Simulation summary

| formula | space group | case | theory | remark | result | experiment |
|---|---|---|---|---|---|---|
| Ca5NbN5 | Pbcm, orthorhombic | - | r2SCAN meta-GGA | - | net magnetization 0.0 μB per atom | - |
| Sm6MgGe2S14 | P3, trigonal | - | r2SCAN meta-GGA | - | static k value 16 | - |
| CoPt3O6 | Cmmm | temperature: 300 | Boltzmann equation in PET-OMat, on a structure that the potential relaxed and DFT didn't | without scattering by spins | MLIP-BTE κ_l ∥ b at 300 K 23.51 W/(m·K); lattice thermal conductivity along the c axis at 300 K (BTE, MLIP) 44.08 W/(m·K) | - |
| perovskite calcium hafnium oxide(001) slab | - | - | r2SCAN meta-GGA | - | surface energy γ 1.4 J m⁻² | - |
| vanadium(IV) oxide | C2, monoclinic | - | HSE06 hybrid DFT | - | calculated band gap 1.8 eV | VO2 (monoclinic): band gap = 0.6 eV (semiconducting phase, approximate value) |
| MgNiIn4 | Cmcm | - | r²SCAN+rVV10 | - | bulk modulus 67 GPa | - |
| zinc fluorogermanate | R-3, rhombohedral | - | r2SCAN meta-GGA | - | modulus of rigidity 35 GPa; Young modulus 79 GPa | - |
| Sc6Bi5Te | C2/m, monoclinic | - | Ziman's formula (on r²SCAN's electron-phonon coupling, with PBEsol's spin-orbit correction) | - | temperature coefficient of the phonon-limited resistivity at 300 K (r2SCAN, with any spin-orbit correction) 0.363 % per K | - |
| TaV2W2Si10 | I4/mmm, tetragonal | - | r2SCAN meta-GGA | - | modulus of rigidity 177 GPa; Young modulus 414 GPa | - |
| LiCa4B3N6 | Im-3m, cubic | - | r2SCAN meta-GGA | - | average volume per atom 13 Å3/atom | volume = 12.86 Å³/atom (diffraction) |
| ordoñezite (zinc antimonate) | - | - | r2SCAN meta-GGA | - | a-axis lattice thermal conductivity at 300 K (r2SCAN, phonon BTE) 18.87 W/(m·K); phonon thermal conductivity along b at 300 K from r²SCAN Boltzmann transport calculations 18.87 W/(m·K); c-axis lattice thermal conductivity at 300 K from the Boltzmann transport equation with r2SCAN 19.97 W/(m·K); phonon MFP at 50% of cumulative κ_L at 300 K from the Boltzmann transport equation with r2SCAN 69.8 nm; lattice contribution to the thermal conductivity at 300 K (directional average, single isotope per element, r2SCAN + BTE) 19.73 W/(m·K); four-phonon scattering fraction for heat-carrying modes at 300 K from the Boltzmann transport equation with r2SCAN 5.9 % | - |
| FeCo5 | Cmmm | (131) surface | r2SCAN meta-GGA | - | surface energy γ 2.5 J m⁻² | - |
| Cd2SnSe4(110) slab | I-4, tetragonal | - | r²SCAN+rVV10 | - | surface energy γ 0.7 J m⁻² | - |
| Li3Co3Ge6O16 | P21 | - | r²SCAN+U | - | bulk modulus 151 GPa | - |
| Ir3Te8 | R-3, rhombohedral | - | r2SCAN meta-GGA | - | modulus of rigidity 55 GPa; Young modulus 133 GPa | - |
| Chevrel-phase NdMo6S8 | - | - | r²SCAN+rVV10 | - | ρ 5.91 g/cm^3; E_hull (compound itself excluded from the hull) -46 meV/atom; electronic density of states at the Fermi level N(E_F) 0.38 per eV per atom | - |